[r2SCAN0] Ba16Zr7MoO32 (P4/mmm): average volume per atom = 16.6 A^3/atom
[r²SCAN] Ti6B (P-31m): average volume per atom = 16.3 A^3/atom
[r²SCAN] MgV2Ru3 (P4/mmm): average volume per atom = 13.9 A^3/atom
[HSE06] Rb2Ti2O5 (C2/m): average volume per atom = 16.7 A^3/atom
[r²SCAN] BaPd2Ge (Pmmn): average volume per atom = 23.6 A^3/atom
[r²SCAN] HfSb (P2_13): average volume per atom = 22.1 A^3/atom
[r²SCAN] Ni32B (Pm-3m), non-spin-polarized: average volume per atom = 10.3 A^3/atom
[r2SCANh] Lu15AlO16Se8 (Cm): average volume per atom = 16.0 A^3/atom
[r²SCAN] Cu3PSe2S2 (Pmn2_1): average volume per atom = 18.6 A^3/atom
[r²SCAN] Ru2P (Pnma), non-spin-polarized: average volume per atom = 13.1 A^3/atom [measured: Ru2P (Pnma): volume = 13.09 Å³/atom (diffraction)]
[r²SCAN] Zr2MnFe3 (R-3m): average volume per atom = 15.1 A^3/atom
[B3LYP] LiAu31S16 (R-3m), non-spin-polarized: average volume per atom = 26.3 A^3/atom
[rev-vdW-DF2] AgBi3 (Imm2): average volume per atom = 29.0 A^3/atom
[r²SCAN] YScAl (Cmcm): average volume per atom = 24.0 A^3/atom
[r2SCAN+rVV10] Ti2RuIr (Fm-3m): average volume per atom = 14.5 A^3/atom
[HSE06+D3] stannite Cu2ZnGeS4 (I-42m): average volume per atom = 18.1 A^3/atom
[LDA] YTa3N6 (Pnma): average volume per atom = 11.8 A^3/atom
[r²SCAN] Zr2Ni7 (C2/m): average volume per atom = 12.6 A^3/atom [measured: volume = 12.76 Å³/atom (diffraction)]
[r2SCAN+U] CaMnF6 (R-3): average volume per atom = 13.9 A^3/atom
[r2SCAN+rVV10] NaAlTe2 (I4/mcm): average volume per atom = 28.7 A^3/atom
[r2SCAN+rVV10] Y4CS3 (R-3m): average volume per atom = 19.9 A^3/atom
[r²SCAN] MoSi2-type Au2Al (I4/mmm): average volume per atom = 16.4 A^3/atom
[r2SCAN+rVV10] RuC4O4 (Ibam): average volume per atom = 15.0 A^3/atom [measured: RuC4O4 (P21/c): volume = 15.82 Å³/atom (293 K, diffraction)]
[r2SCAN+rVV10] FeB-type HfB (Pnma): average volume per atom = 12.8 A^3/atom